PdNiSi2 (Pmc21) by DFT-PBEsol → density of states N(E) averaged over approximately E_F ± 0.2 eV 0.278 states/eV per atom
TaRu3 (No. 221), +0.5% uniaxial deformation along [110] by DFT (LDA) → density of states N(E) averaged over approximately E_F ± 0.2 eV 1.063 states/eV per atom, mean magnitude of the group velocity on the Fermi surface 5.046 10⁵ m/s
Sr2ZrRuO6 (C2/m), -2.4% uniaxial strain along [001] by DFT-PBE → density of states N(E) averaged over approximately E_F ± 0.2 eV 0.269 states/eV per atom, spin polarization near the Fermi level -98.62 %, maximum local spin moment 1.406 μB, energy difference ΔE with respect to the unstrained lattice 5.031 meV per atom, tension-positive uniaxial stress -4.880 GPa
Fe3CoPdAu (No. 38) by DFT-PBEsol → density of states N(E) averaged over approximately E_F ± 0.2 eV 0.675 states/eV per atom, maximum local spin moment 2.835 μB
Ag2CuSn (No. 25), pressurized to 20 GPa by PBEsol+SOC → density of states N(E) averaged over approximately E_F ± 0.2 eV 0.234 states/eV per atom
HfTiN (No. 65), (001) biaxial strain, ε = +3% by vdW-DF-C09 → density of states N(E) averaged over approximately E_F ± 0.2 eV 0.465 states/eV per atom
Pd3Ni3GeSi2 (No. 174) by SCAN → density of states N(E) averaged over approximately E_F ± 0.2 eV 0.255 states/eV per atom
MoNbSe4 (No. 187) by PBE+SOC → density of states N(E) averaged over approximately E_F ± 0.2 eV 0.462 states/eV per atom
TiSnS4 (P2/m) by SCAN → density of states N(E) averaged over approximately E_F ± 0.2 eV 0.112 states/eV per atom
SnGe (No. 51) by DFT-PBE (remark: doubtful) → density of states N(E) averaged over approximately E_F ± 0.2 eV 0.114 states/eV per atom
RuNiGeSi (No. 6) by DFT (r2SCAN) (remark: doubtful) → density of states N(E) averaged over approximately E_F ± 0.2 eV 0.207 states/eV per atom
CaMoSe2Cl (I-4m2) by DFT-PBE → density of states N(E) averaged over approximately E_F ± 0.2 eV 0.559 states/eV per atom
GaSb (No. 221), same cell size and shape as InSb by DFT-PBEsol → density of states N(E) averaged over approximately E_F ± 0.2 eV 0.604 states/eV per atom
PtPdSi2 (No. 31) by RPBE+SOC → density of states N(E) averaged over approximately E_F ± 0.2 eV 0.273 states/eV per atom
NbN (No. 186), pressurized to 3 GPa by DFT-PBEsol → density of states N(E) averaged over approximately E_F ± 0.2 eV 0.288 states/eV per atom, mean magnitude of the group velocity on the Fermi surface 3.278 10⁵ m/s
L10 MnGa, pressurized to 3 GPa by DFT-PBEsol → density of states N(E) averaged over approximately E_F ± 0.2 eV 0.463 states/eV per atom, mean magnitude of the group velocity on the Fermi surface 5.227 10⁵ m/s, spin polarization near the Fermi level -26.34 %, maximum local spin moment 2.392 μB
L21 Ni2MnIn by DFT-PBE → density of states N(E) averaged over approximately E_F ± 0.2 eV 0.691 states/eV per atom, mean magnitude of the group velocity on the Fermi surface 4.657 10⁵ m/s, spin polarization near the Fermi level -34.56 %, maximum local spin moment 3.577 μB [expt.: ordered moment = 3.7 μB (for Mn, 15 K, XMCD)]
TaNbC2 (No. 166), (0001) biaxial strain, ε = +2.25% by DFT-PBEsol → density of states N(E) averaged over approximately E_F ± 0.2 eV 0.337 states/eV per atom, mean magnitude of the group velocity on the Fermi surface 7.392 10⁵ m/s, energy difference ΔE with respect to the unstrained lattice 21.39 meV per atom, mean biaxial stress (tension positive) 13.41 GPa
MgReSbBi (No. 139), pressurized to 3 GPa by AM05 → density of states N(E) averaged over approximately E_F ± 0.2 eV 0.784 states/eV per atom
InGaAsSb (No. 160), (0001) biaxial strain, ε = +3.6% by PBE+D3(BJ) → density of states N(E) averaged over approximately E_F ± 0.2 eV 0.110 states/eV per atom, energy difference ΔE with respect to the unstrained lattice 20.27 meV per atom, mean biaxial stress (tension positive) 2.981 GPa
AlZrCN (No. 123), (001) biaxial strain, ε = +0.75% by DFT-PBEsol → density of states N(E) averaged over approximately E_F ± 0.2 eV 0.248 states/eV per atom, energy difference ΔE with respect to the unstrained lattice 1.892 meV per atom, mean biaxial stress (tension positive) 3.786 GPa
PbWS3Se (No. 156), pressurized to 3 GPa by DFT-PBE → density of states N(E) averaged over approximately E_F ± 0.2 eV 0.588 states/eV per atom
AlWCP (No. 156) by DFT-PBEsol → density of states N(E) averaged over approximately E_F ± 0.2 eV 0.535 states/eV per atom, mean magnitude of the group velocity on the Fermi surface 5.829 10⁵ m/s, directionally averaged bare plasma frequency 6.015 eV, in-plane Drude plasma frequency 4.714 eV, unscreened plasma frequency along c 8.008 eV, bulk resistivity × MFP, directional mean 8.989 10⁻¹⁶ Ω m²
TiCo2Ni (P4/mmm), on the lattice of FeCo2Ni by DFT-PBEsol → density of states N(E) averaged over approximately E_F ± 0.2 eV 0.989 states/eV per atom, mean magnitude of the group velocity on the Fermi surface 2.439 10⁵ m/s, spin polarization near the Fermi level -28.92 %, maximum local spin moment 0.735 μB